revPBE+D3 run on GdScS3 (space group Pnma, No. 62) finished: average volume per atom = 20.5 Å³ per atom [lab value: volume 21.24 Å³/atom (diffraction)]